[DFT (r2SCAN)] Pb₆Se₅Te (space group P-3m1, trigonal): a = 4.411 angstrom, cell parameter along the c axis = 21.61 angstrom, D_calc = 8.051 g/cm3, average nearest-neighbor distance = 3.107 angstrom
[SOGGA11] CdCr2VO6 (space group R3), R3 order with 100% unlike pairs: total magnetic moment per atom = 0.70 μB per atom
[DFT-PBEsol] TiGe₂ (space group I4/mmm, tetragonal): V/N = 15.7 Å³ per atom; vs observed: TiGe2 (Fddd): volume = 15.97 Å³/atom (diffraction)
[rVV10] ordered Zr₀.₅Ti₀.₅Se₂ (space group P2/m, monoclinic), -3% (001) biaxial strain: average DOS within approximately ±0.2 eV of the Fermi level = 0.230 states/eV per atom, strain energy = 12.07 meV per atom, mean in-plane normal stress in the tension-positive convention = -2.870 GPa
[DFT-PBEsol] InCr₄NiSe₈ (space group F-43m, cubic) (remark: doubtful): a = 10.42 angstrom, D_calc = 5.952 g/cm3, average nearest-neighbor distance = 2.450 angstrom
[r²SCAN+D3(BJ)] YCu₂Bi₂Te₂O₄ (space group I4/mmm, tetragonal): average DOS within approximately ±0.4 eV of the Fermi level = 0.159 states/eV per atom
[DFT-PBEsol] In₃GaNSb₃ (space group Pm, monoclinic): V/N = 27.1 Å³ per atom
[SevenNet-0 (machine-learned potential)] Ni₃CuAl₆ (space group P3m1, trigonal): lowest optical phonon frequency at Γ (imaginary shown as negative) = 73.47 1/cm
[DFT-PBEsol] YbAu₂ (space group P6/mmm, hexagonal): V/N = 20.5 Å³ per atom; vs observed: YbAu2 (I4/mmm): volume = 19.54 Å³/atom (diffraction)
[EAM (force field)] WMo6 (space group I4/mmm): modulus of rigidity (Hill average) = 127.5 GPa, Young's modulus (Voigt–Reuss–Hill average) = 331.4 GPa, C11 = 465.9 GPa, C12 = 181.2 GPa, C13 = 181.4 GPa, C33 = 466.1 GPa
[DFT (LDA)] MnGe (space group P2₁3, cubic), +3% axial strain in the [001] direction: total magnetic moment per atom = 1.00 μB per atom; vs observed: unstrained MnGe (cubic B20 (FeSi type), P213): saturation moment per atom = 1 μB (ceramic, high-field magnetisation)
[SOGGA] C₁₂H₄F₄Cl₂O₂ (space group P-1, triclinic), pressurized to 2 GPa: calculated band gap = 0.82 eV
[PBEsol+DMFT] FeCo₄Ga₃ (space group R-3m, rhombohedral), biaxially strained by -3% in the (0001) plane, cell otherwise fixed: largest screened d-shell local moment in the paramagnetic phase = 2.482 μB, highest instantaneous on-site magnetic moment of the d electrons = 2.707 μB
[DFT (r2SCAN)] Pd₂Co₃Pt₂Ni (space group I-4m2, tetragonal): total magnetic moment per atom = 1.11 μB per atom
[DFT-PBEsol] Y₃Co₂Si₃ (space group C2/m, monoclinic): ΔH_f = -0.66 eV per atom
[WC] Ag₅FCl₄ (space group I4/mmm, tetragonal): lowest optical phonon frequency at Γ (imaginary shown as negative) = -37.97 1/cm